crystal  symmetry  theory  remark  result  experimental value
monoclinic Mo₂S₃  P2₁/m  PBE+U  in its own antiferromagnetic order  magnetic moment per atom 0.00 Bohr magnetons per atom  -
orthorhombic Os₂Si₃  Pbcn  HSE06+D3  -  computed min. direct gap 1.49 eV  band gap = 2.3 eV (direct, approximate)
NbCo3  P63mc  rev-vdW-DF2  -  unit-cell parameter a 4.678 Å; cell length c 15.321 Å  -
IrS2  Pnma  r2SCAN meta-GGA  -  average volume per atom 16.8 A^3/atom  volume = 16.54 Å³/atom (diffraction)